[SevenNet-l3i5 (machine-learned potential)] BaSrCrTaO6 [F-43m] (remark: not the ground state): bulk modulus = 157 GPa
[DFT (PBEsol)] orthorhombic TiGeO₄ [Cmmm, No. 65], uniaxial [001] strain of +1.5%: average volume per atom = 10.0 Å³ per atom
[PET-MAD-S 1.6+D3(BJ) (machine-learned potential)] tetragonal aluminum antimonide [P4₂/mnm, No. 136], uniaxial [110] strain of -0.5%: average volume per atom = 30.4 Å³ per atom; vs experiment: unstrained AlSb (F-43m): volume 28.86 Å³/atom (diffraction)
[PBEsol+U] trigonal MgZn₅Se₄Te₂ [P3m1, No. 156]: hole effective mass (harmonic mean over directions) = 0.287 m₀
[r2SCAN meta-GGA] Na2CaSbH [P4/mmm] (remark: doubtful): hole effective mass (harmonic mean over directions) = 0.469 m₀
[r2SCAN meta-GGA] tetragonal Ag₂CdGeTe₄ [I4̄2m, No. 121]: average volume per atom = 32.3 Å³ per atom
[DFT (PBEsol)] tetragonal CaSnS₂ [P4/mmm, No. 123] (remark: without LO-TO splitting): highest optical phonon frequency at Γ = 229 cm-1
[PET-OMAD-S (machine-learned potential)] hexagonal lithium peroxide [P6̄m2, No. 187]: E − E(C2/m) = 11.67 meV atom⁻¹
[HSE06 hybrid DFT] NbCuNi6 [Cmmm]: lowest q = 0 optical phonon frequency ν_opt (minus sign if imaginary) = 56.89 cm-1
[HSE06+D3] monoclinic Sc₂Br₄ICl [Cm, No. 8]: computed bandgap energy = 3.84 eV
[DFT (PBEsol)] cubic Sn₃InO [Pm3̄m, No. 221], +1% equibiaxial strain in (001): average volume per atom = 22.8 Å³ per atom
[SevenNet-0 (machine-learned potential)] monoclinic yttrium niobate [P2₁/c, No. 14]: lowest q = 0 optical phonon frequency ν_opt (minus sign if imaginary) = -153.0 cm-1